{"compound": "CuAu-type NaBi", "system": "at 1.5 GPa", "method": "CHGNet 0.3.0 (machine-learned potential)", "V/N [Å³ per atom]": 28.0}
{"compound": "RuCoNiAl6", "space_group": "P-3m1", "method": "PET-OMat-S (machine-learned potential)", "V/N [Å³ per atom]": 15.7}
{"compound": "ZrCl4", "space_group": "P2/c", "system": "-3% uniaxial strain along [010]", "method": "PBE+D3(BJ)", "V/N [Å³ per atom]": 27.1, "measured": "unstrained ZrCl4 (P2/c): volume 27.82 Å³/atom (diffraction)"}
{"compound": "ordered Hf0.5Zr0.5O2", "space_group": "#119", "method": "PBEsol", "V/N [Å³ per atom]": 14.0}
{"compound": "HT-clinoenstatite MgSiO3", "system": "+1.5% biaxial strain in the (001) plane", "method": "rigid-ion Morse (force field)", "V/N [Å³ per atom]": 11.3, "measured": "unstrained MgSiO3 (Pbca): volume 10.41 Å³/atom (diffraction)"}
{"compound": "InTe", "space_group": "#225", "system": "at 2 GPa", "method": "PBEsol+D3", "V/N [Å³ per atom]": 27.5, "measured": "InTe (Fm-3m) at ambient pressure: volume 29.22 Å³/atom (diffraction)"}
{"compound": "Si5CGe4", "space_group": "#44", "system": "+1.5% biaxial strain in the (001) plane", "method": "LDA", "V/N [Å³ per atom]": 18.3}
{"compound": "PbGe3", "space_group": "#156", "method": "LDA", "V/N [Å³ per atom]": 25.4}
{"compound": "orthorhombic HgO", "method": "PBE+D3", "V/N [Å³ per atom]": 17.6, "measured": "volume 16.07 Å³/atom (diffraction)"}
{"compound": "ordered RbTa0.5Nb0.5O3", "space_group": "#123", "method": "PBEsol", "V/N [Å³ per atom]": 13.1}
{"compound": "Pd3Sn", "space_group": "#187", "system": "-1.2% biaxial strain in the (0001) plane", "method": "PBE", "V/N [Å³ per atom]": 17.7, "measured": "unstrained Pd3Sn (Pm-3m): volume 15.61 Å³/atom (diffraction)"}
{"compound": "Sr2BiTaO6", "space_group": "Pmm2", "system": "at 8 GPa", "method": "PBEsol", "V/N [Å³ per atom]": 15.0}